Calculated properties

When a (100) slab of HfTi2 in No. 12 (4.8 Å thick layer) is calculated with BLYP, the E_vac − EF is 3.2 eV.
We ran revPBE+D3(BJ) on a (100) slab of Si3C2Ge in No. 119 (6.5 Å thick layer) and found that its E_vac − EF is 4.4 eV.
When the (11-20) surface of Au2AgPd in P-6m2 (8.7 Å film) is calculated with r²SCAN, the E_vac − EF is 4.7 eV.
When a (100) slab of TiVGeSi3 in No. 5 (8.2 Å thick layer) is calculated with GGA-PBEsol, the E_vac − EF is 4.3 eV.
We ran GGA-PBE on a (0001) slab of alpha-Ti (6.8 Å thick layer) and found that its E_vac − EF is 4.5 eV. In the lab, it shows a work function of 4.45 eV ((0001) face).
When a (001)-cut slab of Au (ca. 12 Å thick, outermost gold exchanged for niobium) is calculated with GGA-PBE, the E_vac − EF is 4.5 eV.
We ran RPBE on a Bi_Te center in a sheet of HfSeTe (sublattice concentration 1/12) and found that its E_vac − EF is 4.6 eV.
We ran GGA-PBE on a (100) film of Fe2Ni3 (about 7 Å thick ({211} on the underlying cubic axes), with Mn for the outermost Fe) and found that its E_vac − EF is 4.2 eV.